Calculated properties

formula	symmetry	theory	result	lab value
Cs1 H4 O4 Sb1	C2, no. 5	HSE06 hybrid DFT	volume 14.2 Å³ per atom	-
Li3TlF6	P-3c1	r2SCAN meta-GGA	formation energy -2.70 eV per atom	-
Cd1 Hg1 P4	Pc, no. 7	r²SCAN, of the electrons alone, at long wavelengths	birefringence 0.098; refractive index 3.184	-
NaGa2	P4/nmm	DFT (PBE)	density 4.07 g/cm³; cohesive energy 2.22 eV/atom; states at Fermi level 0.32 per eV per atom	-
Br8 Cd1 F32 Rb6	P422, no. 89	HSE06 hybrid DFT	computed band gap 4.84 eV	-
LiSrH2I	Cmcm	r2SCAN meta-GGA	formation energy -0.96 eV per atom	-
Cs2LiTlF6	C2/m	HSE06 hybrid DFT	computed least direct gap 5.12 eV	-
alumina	Cmc21, no. 36	r²SCAN, harmonic	lowest optical phonon at Γ (negative if imaginary) by r2SCAN 111 cm⁻¹; highest phonon at Γ without the LO shift by r2SCAN 921 cm⁻¹; lowest phonon among the waves that double the cell (negative if imaginary) by r2SCAN 40 cm⁻¹; most imaginary phonon (negative, or 0 if there is none) by r2SCAN 0 cm⁻¹; top of the phonon spectrum by r2SCAN 978 cm⁻¹; mean phonon frequency by r2SCAN 492 cm⁻¹	Al2O3 (corundum, R-3c): highest zone-centre phonon = 751 cm⁻¹ (ceramic, Raman backscattering)